First-principles data

At the DFT (r2SCAN) level, RaSr₂Cd₆As₆ (P-31m) shows a cell parameter a of 7.827 Å, a c of 7.629 Å, a mass density of 6.257 g/cm^3 and an average distance from each atom to its closest neighbor of 2.819 Å.
According to DFT (r2SCAN), Sr₃Mg₂Ag₂Bi₄ (P-3m1) (+1.2% biaxial strain in the (0001) plane) has a cell parameter a of 4.928 Å, a c of 16.57 Å, a mass density of 6.495 g/cm^3, an average distance from each atom to its closest neighbor of 3.065 Å, a minimum first-shell distance around Bi of 2.846 Å and a longest Bi–neighbour distance in the first coordination sphere of 2.994 Å.
According to HSE06+D3, C₆H₁₂N₂O₈ (P-1) (at 6 GPa) has a cell parameter a of 6.012 Å, a lattice parameter b of 5.866 Å, a c of 7.055 Å, a mass density of 2.027 g/cm^3, an average distance from each atom to its closest neighbor of 1.098 Å and a minimum first-shell distance around O of 0.977 Å. Experiment gives C6H12N2O8 (P-1) a = 6.149, b = 6.198, c = 7.364 Å (single crystal, 120 K, single-crystal X-ray diffraction, on the paper's own axes).
At the DFT (r2SCAN) level, LaCuGa₃ (I4mm) (+1% uniaxial strain along [110]) shows a cell parameter a of 4.305 Å, a c of 10.34 Å, a mass density of 7.134 g/cm^3, an average distance from each atom to its closest neighbor of 2.585 Å, a minimum first-shell distance around Ga of 2.411 Å and a longest Ga–neighbour distance in the first coordination sphere of 2.670 Å. Experiment gives unstrained LaCuGa3 (I4mm) a = 4.284, c = 10.448 Å (293 K, diffraction).
According to DFT (r2SCAN), CoCuIn (I4mm) (at 4 GPa) has a cell parameter a of 3.012 Å, a c of 8.915 Å, a mass density of 9.746 g/cm^3, an average distance from each atom to its closest neighbor of 2.529 Å, a minimum first-shell distance around Cu of 2.475 Å and a longest Cu–neighbour distance in the first coordination sphere of 3.197 Å.
At the DFT (PBEsol) level, Hf3ZrCN2 (R3m) (+1.5% uniaxial strain along [11-20]) shows a cell parameter a of 3.207 Å, a c of 31.52 Å, a mass density of 11.72 g/cm^3, an average distance from each atom to its closest neighbor of 2.226 Å, a minimum first-shell distance around C of 2.214 Å and a longest C–neighbour distance in the first coordination sphere of 2.300 Å.
According to DFT (r2SCAN), ordered MnSe₀.₅Te₀.₅ (Pmmn) (+1% biaxial strain in the (001) plane) (remark: not the ground state) has a cell parameter a of 4.034 Å, a lattice parameter b of 5.764 Å, a c of 7.982 Å, a mass density of 5.663 g/cm^3, an average distance from each atom to its closest neighbor of 2.771 Å and a minimum first-shell distance around Mn of 2.719 Å.
According to DFT (PBEsol), MgMnSe2 (P-4m2) has a cell parameter a of 4.166 Å, a c of 5.828 Å, a mass density of 3.895 g/cm^3, an average distance from each atom to its closest neighbor of 2.528 Å, a minimum first-shell distance around Mg of 2.569 Å and a longest Mg–neighbour distance in the first coordination sphere of 2.569 Å.
According to DFT (r2SCAN), BaVAs₂O₈ (C2/m) has a cell parameter a of 8.209 Å, a lattice parameter b of 5.445 Å, a c of 7.778 Å, a mass density of 4.471 g/cm^3, an average distance from each atom to its closest neighbor of 1.795 Å and a lattice angle β of the conventional cell of 95.11 °.
At the DFT (PBEsol) level, CoCu₂Al₂ (I4/mmm) shows a cell parameter a of 2.694 Å, a c of 17.56 Å, a mass density of 6.253 g/cm^3 and an average distance from each atom to its closest neighbor of 2.515 Å.
At the DFT (r2SCAN) level, BaRu₂Ge₂ (Fddd) (at 3 GPa) shows a cell parameter a of 6.351 Å, a lattice parameter b of 10.50 Å, a c of 12.60 Å, a mass density of 7.663 g/cm^3, an average distance from each atom to its closest neighbor of 2.583 Å and a minimum first-shell distance around Ba of 3.389 Å.
At the hybrid DFT (HSE06) level, SrTaNO₂ (Pmc2₁) (+2% uniaxial strain along [010]) shows a cell parameter a of 3.944 Å, a lattice parameter b of 5.882 Å, a c of 5.760 Å, a mass density of 7.818 g/cm^3, an average distance from each atom to its closest neighbor of 2.089 Å and a minimum first-shell distance around Ta of 1.884 Å.
At the DFT (PBEsol) level, LaRhP (I41md) shows a cell parameter a of 4.100 Å, a c of 14.22 Å, a mass density of 7.581 g/cm^3 and an average distance from each atom to its closest neighbor of 2.607 Å. Experiment gives it a = 4.185 Å.
According to DFT (r2SCAN), Cu₃AgNb₄O₁₂ (P1) (at 2.5 GPa) has a cell parameter a of 5.199 Å, a lattice parameter b of 5.596 Å, a c of 7.717 Å, a mass density of 6.396 g/cm^3, an average distance from each atom to its closest neighbor of 1.935 Å and a minimum first-shell distance around O of 1.869 Å.
According to DFT (r2SCAN), MgZrPd₂ (Cmmm) (+4.5% biaxial strain in the (100) plane) has a cell parameter a of 6.349 Å, an average distance from each atom to its closest neighbor of 2.856 Å and an out-of-plane strain normal to (100) of -4.799 %.
At the r2SCAN+D3(BJ) level, SnSe₂ (R-3m) shows a cell parameter a of 3.825 Å, a c of 18.99 Å, a mass density of 5.730 g/cm^3 and an average distance from each atom to its closest neighbor of 2.711 Å. When SnSe2 (trigonal, P-3m1) is measured, the density is 6.01 g/cm³.
According to hybrid DFT (HSE06), Sn₃Mg₂Se₂Te₃ (Immm) (-0.75% biaxial strain in the (001) plane) has a cell parameter a of 4.179 Å, a lattice parameter b of 6.148 Å, a c of 21.48 Å, a mass density of 5.690 g/cm^3, an average distance from each atom to its closest neighbor of 2.894 Å and a minimum first-shell distance around Te of 2.988 Å.
At the DFT (r2SCAN) level, TiVCr₂N₄ (Pmmm) (at 6 GPa) shows a cell parameter a of 2.940 Å, a lattice parameter b of 4.167 Å, a c of 5.885 Å, a mass density of 5.961 g/cm^3, an average distance from each atom to its closest neighbor of 2.075 Å and a minimum first-shell distance around N of 2.066 Å.
At the r2SCAN+rVV10 level, Ge₃Bi₂Te₆ (R3m) (+0.75% uniaxial strain along [11-20]) shows a cell parameter a of 4.241 Å, a c of 64.52 Å, a mass density of 6.915 g/cm^3, an average distance from each atom to its closest neighbor of 2.933 Å, a minimum first-shell distance around Bi of 3.038 Å and a longest Bi–neighbour distance in the first coordination sphere of 3.252 Å. As measured, unstrained Ge3Bi2Te6 (R3m) has a density of 7.15 g/cm³ (directly measured density). As measured, unstrained Ge3Bi2Te6 (R3m) has a = 4.273 Å (powder X-ray diffraction).
At the DFT (r2SCAN) level, hexagonal Rb₂MnF₆ (spins ferromagnetic) shows a cell parameter a of 5.898 Å, a c of 9.572 Å, a mass density of 3.914 g/cm^3 and an average distance from each atom to its closest neighbor of 2.068 Å. Measurements on Rb2MnF6 (P63mc) find a = 5.855, c = 9.503 Å (diffraction). Measurements on Rb2MnF6 (hexagonal, K2MnF6 type, P63mc) find a density of 3.98 g/cm³ (X-ray density).
At the hybrid DFT (HSE06) level, SrNiO₃ (P6₃mc) (-2.25% biaxial strain in the (11-20) plane) shows a cell parameter a of 5.327 Å, a c of 4.670 Å, a mass density of 5.534 g/cm^3, an average distance from each atom to its closest neighbor of 2.003 Å, a minimum first-shell distance around O of 1.838 Å and a longest O–neighbour distance in the first coordination sphere of 1.847 Å.
At the DFT (PBEsol) level, La3FeO6 (Cmc21) (spins ferromagnetic) shows a cell parameter a of 9.314 Å, a lattice parameter b of 11.72 Å, a c of 5.648 Å, a mass density of 6.124 g/cm^3 and an average distance from each atom to its closest neighbor of 2.114 Å.
According to hybrid DFT (HSE06), ilmenite CdSnO₃ (R-3) (+1% uniaxial strain along [11-20]) has a cell parameter a of 5.459 Å, a c of 15.03 Å, a mass density of 7.118 g/cm^3, an average distance from each atom to its closest neighbor of 2.083 Å, a minimum first-shell distance around Cd of 2.223 Å and a longest Cd–neighbour distance in the first coordination sphere of 2.496 Å. When unstrained CdSnO3 (ilmenite, R-3) is measured, a = 5.454, c = 14.968 Å. When unstrained CdSnO3 (perovskite type, Pnma) is measured, the density is 7.615 g/cm³ (X-ray cell volume).
At the DFT (r2SCAN) level, NbMoCu₃Al₃ (Pmm2) shows a cell parameter a of 3.795 Å, a lattice parameter b of 3.908 Å, a c of 7.668 Å, a mass density of 6.722 g/cm^3, an average distance from each atom to its closest neighbor of 2.623 Å and a minimum first-shell distance around Al of 2.552 Å.
At the DFT (r2SCAN) level, hexagonal ZrO (P-62m) (at 20 GPa) shows a cell parameter a of 5.132 Å, a c of 3.128 Å, a mass density of 7.488 g/cm^3, an average distance from each atom to its closest neighbor of 2.139 Å, a minimum first-shell distance around Zr of 2.107 Å and a longest Zr–neighbour distance in the first coordination sphere of 2.202 Å.
At the DFT (PBEsol) level, Co₃GeSi (Cmcm) (no spin) shows a cell parameter a of 2.802 Å, a lattice parameter b of 11.60 Å, a c of 7.134 Å, a mass density of 7.946 g/cm^3 and an average distance from each atom to its closest neighbor of 2.288 Å.
According to DFT (r2SCAN), kesterite-type Cu₂ZnGeTe₄ has a cell parameter a of 6.023 Å, a c of 11.99 Å, a mass density of 5.921 g/cm^3, an average distance from each atom to its closest neighbor of 2.579 Å, a minimum first-shell distance around Cu of 2.554 Å and a longest Cu–neighbour distance in the first coordination sphere of 2.580 Å. Experiment gives Cu2ZnGeTe4 (stannite, I-42m) a density of 6.067 g/cm³ (300 K, X-ray).
According to r2SCAN+D3(BJ), WNb₂S₄Se₂ (P3m1) has a cell parameter a of 3.321 Å, a c of 19.14 Å, a mass density of 5.957 g/cm^3 and an average distance from each atom to its closest neighbor of 2.489 Å.
According to DFT (r2SCAN), IrCo₄Ni₂ (R3m) (-3% biaxial strain in the (0001) plane) has a cell parameter a of 2.475 Å, a c of 43.48 Å, a mass density of 11.78 g/cm^3, an average distance from each atom to its closest neighbor of 2.461 Å, a minimum first-shell distance around Co of 2.449 Å and a longest Co–neighbour distance in the first coordination sphere of 2.639 Å.
According to r2SCAN+rVV10, MoTaS₄ (P-6m2) has a cell parameter a of 3.254 Å, a c of 12.33 Å, a mass density of 5.950 g/cm^3, an average distance from each atom to its closest neighbor of 2.437 Å, a minimum first-shell distance around Mo of 2.422 Å and a longest Mo–neighbour distance in the first coordination sphere of 2.422 Å.
According to hybrid DFT (HSE06), Sr₄TaSbN₂O₆ (Amm2) has a cell parameter a of 5.702 Å, a lattice parameter b of 12.52 Å, a c of 5.758 Å, a mass density of 6.281 g/cm^3 and an average distance from each atom to its closest neighbor of 2.118 Å.
At the DFT (r2SCAN) level, MnP-type PdSi (Pnma) (at 3 GPa) shows a cell parameter a of 5.544 Å, a lattice parameter b of 3.438 Å, a c of 6.102 Å, a mass density of 7.682 g/cm^3, an average distance from each atom to its closest neighbor of 2.429 Å and a shortest Pd nearest-neighbor distance of 2.429 Å. As measured, PdSi (MnP type, Pnma) at ambient pressure has a density of 7.693 g/cm³ (X-ray density). As measured, PdSi (Pnma) has a = 5.617, b = 3.391, c = 6.153 Å (diffraction, on the paper's own axes).